DFT results

Crystal, Symmetry, System, expt., Method, Result
rhombohedral perovskite LaCuO3, -, -, "a = 5.499, c = 13.217 Å (diffraction)", DFT-r2SCAN, unit-cell edge length a 5.487 angstrom; cell length c 13.18 angstrom
LuCuSi, P6_3/mmc, -, "a = 4.13, c = 7.04 Å (diffraction)", DFT-r2SCAN, unit-cell edge length a 4.061 angstrom; cell length c 7.296 angstrom; crystallographic density Dx 8.499 g/cm^3; average nearest-neighbor distance ⟨dNN⟩ 2.553 angstrom; minimum atomic pair distance r_min 2.344 angstrom
Fe3Al, I4/mmm, "Ge_Al center, 1 in every 8 substituted", -, DFT-PBEsol, unit-cell edge length a 3.985 angstrom; cell length c 11.39 angstrom; average distance from the dopant site to its 8 nearest neighbors 2.425 angstrom; relative variation of the volume per atom -0.143 %
ordered In0.5Ga0.5As0.5Sb0.5, P3m1, "Cd_In center, 1 in every 9 substituted", -, DFT-r2SCAN, unit-cell edge length a 4.310 angstrom; cell length c 7.111 angstrom; average distance from the dopant site to its 4 nearest neighbors 2.680 angstrom; relative variation of the volume per atom -0.307 %
MgSO4, Pmn2_1, -, -, DFT-HSE06, unit-cell edge length a 5.917 angstrom; lattice constant b 4.721 angstrom; cell length c 4.650 angstrom
La2RuNi3Si4, P-4m2, "Cu_Ni center (4-fold site), doped with 8.33% copper", -, DFT-r2SCAN, unit-cell edge length a 4.069 angstrom; cell length c 9.918 angstrom; average distance from the dopant site to its 4 nearest neighbors 2.464 angstrom; relative variation of the volume per atom 0.247 %
Cs2NiBrCl5, I4mm, "Se_Br center, 1 in every 4 substituted", -, DFT-r2SCAN, unit-cell edge length a 7.403 angstrom; cell length c 9.858 angstrom; mean shortest interatomic distance from the doping site 2.319 angstrom; relative variation of the volume per atom -0.642 %
BaNi2As2O8, R-3, "Ge_As center, 1 in every 8 substituted", -, DFT-HSE06, unit-cell edge length a 4.939 angstrom; cell length c 24.36 angstrom; average distance from the dopant site to its 4 nearest neighbors 1.758 angstrom; relative variation of the volume per atom 0.344 %
HfWN2, P-6, -, -, DFT-r2SCAN, unit-cell edge length a 5.231 angstrom; cell length c 5.827 angstrom
VCrPd14, P4/mmm, -, -, DFT-r2SCAN, unit-cell edge length a 5.498 angstrom; cell length c 7.811 angstrom
Heusler NbCo2Al, -, "Fe_Co center, 1 in every 16 substituted", -, DFT-PBEsol, unit-cell edge length a 5.893 angstrom; average distance from the dopant site to its 8 nearest neighbors 2.546 angstrom; relative variation of the volume per atom -0.114 %
Pt5Ni3, P4/mmm, -, -, DFT-PBEsol, unit-cell edge length a 2.707 angstrom; cell length c 14.63 angstrom
ordered Sn0.125Ge0.875, Pm, "P_Ge center (site 14 of 14), doped with 7.14% phosphorus", -, DFT-r2SCAN, unit-cell edge length a 7.089 angstrom; lattice constant b 4.130 angstrom; cell length c 13.27 angstrom; average distance from the dopant site to its 4 nearest neighbors 2.463 angstrom; relative variation of the volume per atom -0.124 %
Pt4S3Te5, P3m1, "Se substituting for Te (site 2 of 5), 1 in 20", -, r2SCAN+D3(BJ), unit-cell edge length a 3.868 angstrom; cell length c 20.44 angstrom; average distance from the dopant site to its 3 nearest neighbors 2.516 angstrom; relative variation of the volume per atom -0.752 %
Ca5Pd2Ge, Fmmm, "Cu_Pd center, 1 in every 8 substituted", -, DFT-r2SCAN, unit-cell edge length a 10.92 angstrom; lattice constant b 10.88 angstrom; cell length c 14.32 angstrom; average distance from the dopant site to its 9 nearest neighbors 3.019 angstrom; relative variation of the volume per atom 0.137 %
Zr5S2Se8, P-1, -, -, r2SCAN+D3(BJ), unit-cell edge length a 3.767 angstrom; lattice constant b 7.185 angstrom; cell length c 14.40 angstrom